According to DFT (r2SCAN), Ta<sub>5</sub>V<sub>2</sub>C<sub>6</sub>Si (R3m) (+2% biaxial strain in the (0001) plane) has a lattice parameter a of 3.169 angstrom, a cell length c of 56.44 angstrom, a mass density of 11.23 g cm⁻³, a mean nearest-neighbour distance of 2.213 angstrom, a minimum first-shell coordination distance d<sub>min</sub> of Si of 2.756 angstrom and a longest Si bond length in the first coordination shell of 3.169 angstrom.

At the DFT-PBEsol level, Hg<sub>4</sub>Sb (R-3m) shows a lattice parameter a of 3.397 angstrom, a mass density of 12.71 g cm⁻³, a mean nearest-neighbour distance of 3.082 angstrom, a minimum first-shell coordination distance d<sub>min</sub> of Sb of 3.203 angstrom and a longest Sb bond length in the first coordination shell of 3.397 angstrom.

At the DFT-PBEsol level, Pb2ZrTiO6 (Pmm2) (+0.8% biaxial strain in the (001) plane) shows a lattice parameter a of 4.044 angstrom, a b-axis lattice constant of 8.004 angstrom, a cell length c of 4.216 angstrom, a mass density of 7.903 g cm⁻³, a mean nearest-neighbour distance of 2.040 angstrom and a minimum first-shell coordination distance d<sub>min</sub> of Pb of 2.475 angstrom.

At the DFT (r2SCAN) level, ordered W<sub>0.75</sub>Mo<sub>0.25</sub>O<sub>3</sub> (Cm) shows a lattice parameter a of 10.73 angstrom, a b-axis lattice constant of 10.74 angstrom, a cell length c of 3.903 angstrom, a mass density of 6.203 g cm⁻³, a mean nearest-neighbour distance of 1.786 angstrom and a lattice angle β of the conventional cell of 90.03 deg.

At the DFT (r2SCAN) level, Cd<sub>3</sub>MnTe<sub>4</sub> (Pmm2) (+4.5% biaxial strain in the (001) plane) shows a lattice parameter a of 4.802 angstrom, a b-axis lattice constant of 9.611 angstrom, a cell length c of 6.071 angstrom, a mass density of 5.349 g cm⁻³, a mean nearest-neighbour distance of 2.815 angstrom and a minimum first-shell coordination distance d<sub>min</sub> of Te of 2.767 angstrom.

At the DFT-PBEsol level, La<sub>2</sub>ScAlO<sub>6</sub> (R-3) (+1% biaxial strain in the (0001) plane) shows a lattice parameter a of 5.612 angstrom, a cell length c of 13.27 angstrom, a mass density of 6.136 g cm⁻³, a mean nearest-neighbour distance of 2.036 angstrom, a minimum first-shell coordination distance d<sub>min</sub> of La of 2.410 angstrom and a longest La bond length in the first coordination shell of 2.410 angstrom.

According to PBE+D3(BJ), MoVS2Se2 (P-6m2) has a lattice parameter a of 3.217 angstrom, a cell length c of 12.02 angstrom, a mass density of 5.685 g cm⁻³ and a mean nearest-neighbour distance of 2.438 angstrom.

According to DFT (r2SCAN), PtSe (P42/mmc) has a lattice parameter a of 3.669 angstrom, a cell length c of 6.433 angstrom, a mass density of 10.51 g cm⁻³ and a mean nearest-neighbour distance of 2.440 angstrom.

According to DFT-PBE, EuPdPtAs<sub>2</sub> (P4/nmm) (+3% biaxial strain in the (001) plane) has a lattice parameter a of 4.622 angstrom, a cell length c of 9.540 angstrom, a mass density of 9.831 g cm⁻³, a mean nearest-neighbour distance of 2.680 angstrom, a minimum first-shell coordination distance d<sub>min</sub> of Pd of 2.476 angstrom and a longest Pd bond length in the first coordination shell of 2.568 angstrom.

According to PBE+D3(BJ), BeBrCl (Ima2) has a lattice parameter a of 5.338 angstrom, a b-axis lattice constant of 5.434 angstrom, a cell length c of 10.13 angstrom, a mass density of 2.811 g cm⁻³ and a mean nearest-neighbour distance of 2.080 angstrom.

At the DFT (LDA) level, In<sub>2</sub>Ga<sub>2</sub>AlN<sub>5</sub> (R3m) (+3% uniaxial strain along [11-20]) shows a lattice parameter a of 3.059 angstrom, a cell length c of 37.65 angstrom, a mass density of 7.468 g cm⁻³, a mean nearest-neighbour distance of 2.108 angstrom, a minimum first-shell coordination distance d<sub>min</sub> of Ga of 2.061 angstrom and a longest Ga bond length in the first coordination shell of 2.202 angstrom.

At the DFT-PBEsol level, LuNbO4 (P-4m2) shows a lattice parameter a of 3.535 angstrom, a cell length c of 5.301 angstrom, a mass density of 8.322 g cm⁻³ and a mean nearest-neighbour distance of 2.062 angstrom.

At the DFT-PBE level, lanthanum lutetium oxide (LaLuO<sub>3</sub>) (P3m1) (at 16 GPa) shows a lattice parameter a of 3.685 angstrom, a cell length c of 5.625 angstrom, a mass density of 9.084 g cm⁻³, a mean nearest-neighbour distance of 2.227 angstrom, a minimum first-shell coordination distance d<sub>min</sub> of La of 2.280 angstrom and a longest La bond length in the first coordination shell of 2.529 angstrom.

According to DFT-PBE, BaMnZn<sub>2</sub> (P4/mmm) (spins alternating (001) planes) has a lattice parameter a of 3.413 angstrom, a cell length c of 7.556 angstrom, a mass density of 6.093 g cm⁻³ and a mean nearest-neighbour distance of 2.832 angstrom.

At the rev-vdW-DF2 level, Ge<sub>2</sub>Sb<sub>4</sub>Se<sub>3</sub>Te<sub>5</sub> (R3m) shows a lattice parameter a of 4.188 angstrom, a cell length c of 80.49 angstrom, a mass density of 6.142 g cm⁻³, a mean nearest-neighbour distance of 2.919 angstrom, a minimum first-shell coordination distance d<sub>min</sub> of Ge of 2.710 angstrom and a longest Ge bond length in the first coordination shell of 2.829 angstrom.

At the DFT-PBEsol level, Pb<sub>2</sub>ZrTiS<sub>6</sub> (Amm2) shows a lattice parameter a of 9.587 angstrom, a b-axis lattice constant of 6.814 angstrom, a cell length c of 7.288 angstrom, a mass density of 5.202 g cm⁻³ and a mean nearest-neighbour distance of 2.415 angstrom.

According to DFT (r2SCAN), zirconia (ZrO<sub>2</sub>) (Pnma) has a lattice parameter a of 6.515 angstrom, a b-axis lattice constant of 4.020 angstrom, a cell length c of 9.725 angstrom, a mass density of 3.213 g cm⁻³, a mean nearest-neighbour distance of 1.999 angstrom and a smallest separation between any zirconium atom and another atom of 1.955 angstrom. Measurements on ZrO2 (phase not stated) find a density of 5.9 g/cm³ (ceramic, printed as specific gravity).

At the DFT-PBEsol level, B2 TiRu (at 1.5 GPa) shows a lattice parameter a of 3.038 angstrom, a mass density of 8.819 g cm⁻³, a mean nearest-neighbour distance of 2.631 angstrom, a minimum first-shell coordination distance d<sub>min</sub> of Ru of 2.631 angstrom, a longest Ru bond length in the first coordination shell of 2.631 angstrom and a volume change of -0.637 %. As measured, TiRu (Pm-3m) at ambient pressure has a = 3.06 Å.

According to PBE+U, Cs<sub>4</sub>Fe<sub>2</sub>O<sub>5</sub> (C2/c) has a lattice parameter a of 7.593 angstrom, a b-axis lattice constant of 18.42 angstrom, a cell length c of 7.782 angstrom and a lattice angle β of the conventional cell of 106.8 deg.

At the DFT-PBE level, KFe2As2 (I4/mmm) shows a lattice parameter a of 3.735 angstrom, a cell length c of 14.23 angstrom, a mass density of 5.028 g cm⁻³ and a mean nearest-neighbour distance of 2.552 angstrom. In experiments on it, a = 3.841, c = 13.837 Å (ThCr2Si2-type tetragonal (122-type), powder).

At the DFT-PBEsol level, Pd<sub>2</sub>Au<sub>3</sub>In<sub>2</sub>Sn<sub>3</sub> (P2/m) shows a lattice parameter a of 6.105 angstrom, a b-axis lattice constant of 3.281 angstrom, a cell length c of 10.47 angstrom, a mass density of 11.19 g cm⁻³, a mean nearest-neighbour distance of 2.778 angstrom and a lattice angle β of the conventional cell of 100.7 deg.

According to DFT (r2SCAN), Pb2GeSi5 (Cm) (-2% uniaxial strain along [010]) has a lattice parameter a of 8.183 angstrom, a b-axis lattice constant of 8.105 angstrom, a cell length c of 5.879 angstrom, a mass density of 5.345 g cm⁻³, a mean nearest-neighbour distance of 2.456 angstrom and a minimum first-shell coordination distance d<sub>min</sub> of Si of 2.396 angstrom.

According to DFT-PBE, Li<sub>2</sub>Co<sub>3</sub>NbO<sub>8</sub> (P6<sub>3</sub>mc) (+1.2% uniaxial strain along [11-20]) has a lattice parameter a of 5.763 angstrom, a cell length c of 9.311 angstrom, a mass density of 5.063 g cm⁻³, a mean nearest-neighbour distance of 1.891 angstrom, a minimum first-shell coordination distance d<sub>min</sub> of Li of 1.769 angstrom and a longest Li bond length in the first coordination shell of 2.026 angstrom.

According to DFT-PBEsol, NiAg<sub>2</sub>Cu<sub>4</sub> (I4mm) has a lattice parameter a of 2.765 angstrom, a cell length c of 23.30 angstrom, a mass density of 9.855 g cm⁻³, a mean nearest-neighbour distance of 2.507 angstrom, a minimum first-shell coordination distance d<sub>min</sub> of Ni of 2.424 angstrom and a longest Ni bond length in the first coordination shell of 2.427 angstrom.

At the DFT-PBE level, KCdCl3 (Pm-3m) shows a lattice parameter a of 5.260 angstrom, a mass density of 2.943 g cm⁻³ and a mean nearest-neighbour distance of 2.848 angstrom. When KCdCl3 (E24, Pnma) is measured, the density is 3.33 g/cm³.

At the DFT-PBEsol level, B27 titanium monosilicide (-1.5% uniaxial strain along [100]) shows a lattice parameter a of 6.358 angstrom, a b-axis lattice constant of 3.642 angstrom, a cell length c of 4.977 angstrom, a mass density of 4.378 g cm⁻³, a mean nearest-neighbour distance of 2.470 angstrom and a minimum first-shell coordination distance d<sub>min</sub> of Si of 2.394 angstrom. In experiments on TiSi (Pnma), a = 6.55, b = 3.64, c = 4.99 Å (published cell of synthetic TiSi, on the paper's own axes). In experiments on unstrained TiSi (FeB type, Pnma), the density is 4.34 g/cm³.

According to DFT (LDA), calcium copper oxychloride (Ca<sub>2</sub>CuO<sub>2</sub>Cl<sub>2</sub>) (I4/mmm) (+2% biaxial strain in the (001) plane) has a lattice parameter a of 3.858 angstrom, a cell length c of 14.22 angstrom, a mass density of 3.869 g cm⁻³, a mean nearest-neighbour distance of 2.283 angstrom, a minimum first-shell coordination distance d<sub>min</sub> of Cu of 1.929 angstrom and a longest Cu bond length in the first coordination shell of 1.929 angstrom. Experiment gives unstrained Ca2CuO2Cl2 (tetragonal K2NiF4-type, I4/mmm) a = 3.867, c = 15.041 Å (300 K, diffraction).

At the DFT-PBE level, CaNi<sub>2</sub>B<sub>2</sub> (Fddd) shows a lattice parameter a of 5.729 angstrom, a b-axis lattice constant of 9.088 angstrom and a cell length c of 9.661 angstrom.

According to DFT-PBEsol, Mg<sub>4</sub>SnSiO<sub>8</sub> (F-43m) has a lattice parameter a of 8.355 angstrom, a mass density of 4.236 g cm⁻³ and a mean nearest-neighbour distance of 1.873 angstrom.

According to DFT (r2SCAN), iodine pentoxide (I<sub>2</sub>O<sub>5</sub>) (P2<sub>1</sub>/c) has a lattice parameter a of 11.04 angstrom, a b-axis lattice constant of 5.069 angstrom, a cell length c of 8.235 angstrom, a mass density of 5.039 g cm⁻³, a mean nearest-neighbour distance of 1.816 angstrom and a lattice angle β of the conventional cell of 107.3 deg. In the lab, it shows a = 11.036, b = 5.063, c = 8.135 Å (diffraction, on the paper's own axes) and a density of 5.08 g/cm³.

At the DFT-PBEsol level, CuVSSe (Pmm2) (-0.5% biaxial strain in the (001) plane) shows a lattice parameter a of 3.837 angstrom, a b-axis lattice constant of 3.843 angstrom, a cell length c of 5.288 angstrom, a mass density of 4.803 g cm⁻³, a mean nearest-neighbour distance of 2.289 angstrom and a minimum first-shell coordination distance d<sub>min</sub> of Se of 2.408 angstrom.

According to DFT-PBEsol, ordered Mg<sub>0.5</sub>Zn<sub>0.5</sub>O (Pmc2<sub>1</sub>) (+2% uniaxial strain along [100]) has a lattice parameter a of 3.336 angstrom, a b-axis lattice constant of 5.562 angstrom, a cell length c of 5.123 angstrom, a mass density of 4.252 g cm⁻³, a mean nearest-neighbour distance of 1.972 angstrom and a minimum first-shell coordination distance d<sub>min</sub> of O of 1.969 angstrom.